Si<sub>3</sub>C<sub>2</sub> (space group Cm) (-0.8% uniaxial strain along [010]) was studied in GFN1-xTB (tight binding), where its volume equals 13.1 Å³ per atom.

HfCl<sub>4</sub> (space group P2/c) (+2% uniaxial strain along [100]) was studied in DFT (LDA), where its volume equals 23.5 Å³ per atom. In the lab, unstrained HfCl4 (P2/c) shows a volume of 27.35 Å³/atom (diffraction).

Ga<sub>3</sub>PAsSb (space group P3m1) (+1.5% biaxial strain in the (0001) plane) was studied in DFT (LDA), where its volume equals 23.7 Å³ per atom.

VTaN<sub>2</sub> (space group Imm2) was studied in DFT-PBEsol, where its volume equals 9.6 Å³ per atom.

ordered Ta<sub>0.5</sub>Nb<sub>0.5</sub>N (space group P2/m) was studied in LAK, where its volume equals 11.3 Å³ per atom.

Within PET-OMat-S (machine-learned potential), CoTiAl2 (space group R3m) is found to have a volume of 14.7 Å³ per atom.

Within DFT-PBE, IrPt2PdSi4 (space group Pm) is found to have a volume of 15.0 Å³ per atom.

ordered Ta<sub>0.8</sub>Nb<sub>0.2</sub>C (space group R-3m) was studied in AM05, where its volume equals 10.9 Å³ per atom.

Within DFT-PBE, RhRu<sub>11</sub> (space group Pmm2) is found to have a volume of 13.8 Å³ per atom.

Within DFT-PBE, CoAg (space group Pmma) is found to have a volume of 14.6 Å³ per atom.

TiSnP2I2 (space group Pm) was studied in rev-vdW-DF2, where its volume equals 28.2 Å³ per atom.

Al<sub>2</sub>InBN<sub>4</sub> (space group P3m1) was studied in DFT-PBE, where its volume equals 10.8 Å³ per atom.

Within PET-OMat-S+D3(BJ) (machine-learned potential), ordered GaTe<sub>0.125</sub>Se<sub>0.875</sub> (space group P3m1) (-1.6% biaxial strain in the (0001) plane) is found to have a volume of 24.6 Å³ per atom.

Within MACE-MPA-0 (machine-learned potential), TaNbAl6 (space group Cmmm) (-1.5% biaxial strain in the (010) plane) is found to have a volume of 15.0 Å³ per atom.

Within PET-MAD-S 1.6 (machine-learned potential), HgCdK<sub>2</sub>Br<sub>6</sub> (space group P4/mmm) (at 4.5 GPa) is found to have a volume of 29.8 Å³ per atom.

Within SevenNet-l3i5 (machine-learned potential), HfNbO4 (space group Pc) is found to have a volume of 11.6 Å³ per atom.

NiCo<sub>6</sub>Fe<sub>2</sub>Si<sub>3</sub> (space group I4/mmm) (+1% uniaxial strain along [100]) was studied in DFT-PBEsol, where its volume equals 10.6 Å³ per atom.

tsumoite (BiTe) was studied in PBE+D4, where its volume equals 33.7 Å³ per atom. In experiments on it, the volume is 33.89 Å³/atom (diffraction).

Within PBE+D3(BJ), In<sub>6</sub>TeSe<sub>2</sub>S<sub>3</sub> (space group Cm) (-3.6% uniaxial strain along [100]) is found to have a volume of 28.4 Å³ per atom.

B2 GaCo (space group Pm-3m) was studied in PET-OMat-S (machine-learned potential), where its volume equals 12.0 Å³ per atom. As measured, GaCo (Pm-3m) has a volume of 11.92 Å³/atom (diffraction).

Within SevenNet-l3i5 (machine-learned potential), ordered Sc<sub>0.25</sub>Al<sub>0.75</sub>N (space group Cm) is found to have a volume of 11.5 Å³ per atom.

Within SevenNet-0 (machine-learned potential), NiPtFe<sub>2</sub> (space group I4/mmm) is found to have a volume of 12.5 Å³ per atom.

Within MACE-MPA-0+D3(BJ) (machine-learned potential), PbGeO<sub>3</sub> (space group Cmcm) is found to have a volume of 12.5 Å³ per atom. As measured, PbGeO3 (R-3) has a volume of 17.08 Å³/atom (293 K, diffraction).

Ga2PAs (space group Pmn21) (+1% biaxial strain in the (001) plane) was studied in GFN1-xTB (tight binding), where its volume equals 23.4 Å³ per atom.

Mn<sub>6</sub>La<sub>6</sub>Si<sub>17</sub> (space group I-43m) was studied in DFT-PBE, where its volume equals 20.9 Å³ per atom.

Within DFT (r2SCAN), Pb<sub>2</sub>SnSiGe<sub>4</sub> (space group Amm2) (-1.5% biaxial strain in the (010) plane) is found to have a volume of 27.6 Å³ per atom.

In3Al3N5P (space group P3m1) (+0.8% biaxial strain in the (0001) plane) was studied in PET-OMAD-S (machine-learned potential), where its volume equals 14.1 Å³ per atom.

Within PW91, PdPbS<sub>2</sub> (space group Imma) (at 4 GPa) is found to have a volume of 20.9 Å³ per atom.

CdPbTe<sub>2</sub> (space group R-3m) was studied in MACE-MPA-0 (machine-learned potential), where its volume equals 31.9 Å³ per atom.

Within DFT-PBE, Pt<sub>3</sub>CoSi<sub>8</sub> (space group Cmmm) (-1.5% uniaxial strain along [001]) is found to have a volume of 15.3 Å³ per atom.

Within rigid-ion Morse (force field), ordered Zr<sub>0.25</sub>Ti<sub>0.75</sub>O<sub>2</sub> (space group C222) (+1% uniaxial strain along [010]) is found to have a volume of 12.2 Å³ per atom.

Mn<sub>2</sub>VP<sub>12</sub> (space group C2/c) was studied in DFT-PBE, where its volume equals 14.5 Å³ per atom.